First-principles data

Crystal	Symmetry	Case	expt.	Functional	Result
β-antimony telluride	-	at 1 GPa	Sb2Te3 (R-3m) at ambient pressure: volume = 31.24 Å³/atom (diffraction)	LDA	volume 30.2 Å^3/atom
LuNi$_{5}$	P6/mmm	+2% uniaxial strain along [1-100], other dimensions held	-	PBEsol	density of electronic states g(E) within roughly 0.2 eV on either side of the Fermi level 1.069 states/eV per atom; DOS spin polarization near E$_{F}$ -37.14 %; highest spin moment of any atom 0.386 μB
CaAl$_{2}$HfO$_{6}$	Imm2	-	-	PBE	calculated density 5.972 g/cm³; nearest-neighbor distance averaged over all atoms 1.954 Å; unit-cell parameter a 5.276 Å; unit-cell edge length b 7.509 Å; unit cell dimension c 5.173 Å; first-shell ⟨d⟩ at the Ca site 2.199 Å
In$_{3}$BN$_{4}$	P3m1	-	-	r²SCAN	formation energy from the elements 0.10 eV per atom
ordered Sc$_{0.75}$In$_{0.25}$N	R$\bar{3}$m	-	-	PBEsol	calculated density 5.499 g/cm³; nearest-neighbor distance averaged over all atoms 2.248 Å; unit-cell parameter a 3.207 Å; unit cell dimension c 62.19 Å; In-site bond length averaged over the 6 nearest neighbours 2.305 Å
corundum-type rhodium(III) oxide	-	-1.5% biaxial strain in the (10-10) plane	-	PBE	electron effective mass 2.30 m_e
L12 Ni3Pd	Pm-3m	-	-	PBE	density of electronic states g(E) within roughly 0.2 eV on either side of the Fermi level 1.671 states/eV per atom; DOS spin polarization near E$_{F}$ -80.93 %; VRH shear modulus G 82.27 GPa; aggregate Young's modulus Y (VRH) 215.0 GPa; elastic stiffness constant C$_{11}$ 255.7 GPa; elastic stiffness constant C$_{12}$ 150.2 GPa
VPtSSe$_{3}$	P3m1	-	-	PBE+D3(BJ)	formation energy from the elements -0.50 eV per atom
Fe$_{5}$Co$_{3}$Pt$_{2}$	P4/mmm	-	-	LDA	highest spin moment of any atom 2.582 μB
TaNbO5	Pmc21	-0.75% uniaxial strain along [010]	-	AM05	calculated min. direct gap 2.541 eV
gamma-yttrium disilicate	-	-	-	HSE06@PBE	calculated bandgap 6.83 eV
phosphorus	Cmce	+2.4% biaxial strain in the (010) plane	-	PBE+D3(BJ)	first-shell P bond distance (max.) 2.257 Å; relative change in the (010) interplanar spacing -0.263 %